Calculated properties

We ran DFT-HSE06 on the (10-10) face of Ca2RhIn3 [P63/mmc, #194] (5.1 Å slab) and found that its computed bandgap energy is 0.00 eV. When the (100) surface of CsLiCdTe2 [I-4m2] (4.6 Å film) is calculated with N12-SX, the computed bandgap energy is 2.82 eV. We ran DFT-HSE06 on Sc4AgIn2Ga [R-3m, #166] and found that its computed bandgap energy is 0.00 eV. We ran DFT (LDA) on the (10-10) face of V3Mo3Sb2 [R32, #155] (6.1 Å slab) and found that its computed bandgap energy is 0.00 eV. We ran DFT-r2SCAN on the (11-20) surface of MgAgCl3 [R-3] (13.0 Å film) and found that its computed bandgap energy is 3.42 eV. We ran HSE12 on NbGaF6 [Fm-3m] and found that its computed bandgap energy is 4.42 eV. When Ba3RuPd4Au4 [P2] is calculated with DFT-HSE06, the computed bandgap energy is 0.00 eV. We ran HISS+SOC on the (100) face of Fr2VOF5 [I4mm, #107] (12.7 Å slab) and found that its computed bandgap energy is 5.51 eV. In the lab, Cs2SnBr4I2 (alloy, Fm-3m) shows an optical gap of 1.63 eV (film, UV-vis-NIR absorption edge). When the (101) surface of Cs2SnBr4I2 [I4/mmm] (12.8 Å film) is calculated with DFT-PBEsol, the computed bandgap energy is 0.96 eV. We ran DFT-HSE06 on the (11-20) face of MgYPt2Si2 [P-3m1, #164] (10.5 Å slab) and found that its computed bandgap energy is 0.00 eV. When HfTiSn [P-62m, #189] is calculated with DFT-PBEsol, the computed bandgap energy is 0.00 eV. When NiNbO4 [C2/m] is calculated with optPBE-vdW, the computed bandgap energy is 0.00 eV. We ran r²SCAN+SOC on the (010) face of BaIn2Ga [Amm2, #38] (7.6 Å slab) and found that its computed bandgap energy is 0.00 eV. When the (010) face of CsOsNO3 [Pnma, #62] (3.6 Å slab) is calculated with DFT-HSE06, the computed bandgap energy is 4.67 eV. When the (11-20) face of Al4N2PAs [P3m1, #156] (7.0 Å slab) is calculated with DFT-HSE06, the computed bandgap energy is 2.24 eV. We ran HISS on a (100) surface slab of dicobalt germanide (t ≈ 7 Å, outermost Co atoms replaced with Ir) and found that its computed bandgap energy is 0.00 eV. We ran DFT-HSE06 on a (100) film of CoGe2 (about 7 Å thick, with Ir for the outermost Co) and found that its computed bandgap energy is 0.00 eV. We ran DFT-PBEsol on the (101) face of Hf4FePt [P4/mcc, #124] (8.3 Å slab) and found that its computed bandgap energy is 0.00 eV. When a (100) surface slab of Mg3Hf2TiN6 (~13 Å thick, indexed on the ordered crystal's axes) is calculated with HISS, the computed bandgap energy is 2.53 eV. We ran TASK on the (001) surface of Mg3MoN4 [C2/m] (12.1 Å film) and found that its computed bandgap energy is 2.81 eV. When the (11-20) face of TiSi2C3 [P3m1, #156] (9.4 Å slab) is calculated with DFT-HSE06, the computed bandgap energy is 1.50 eV. We ran DD-r²SCANH on B8C4Se3S [C2, #5] and found that its computed bandgap energy is 1.83 eV. We ran rVV10 on ScInSnF6 [P3] and found that its computed bandgap energy is 3.32 eV. When MgCd3Zn2Te3Se3 [Cm, #8] is calculated with r²SCANh, the computed bandgap energy is 1.82 eV.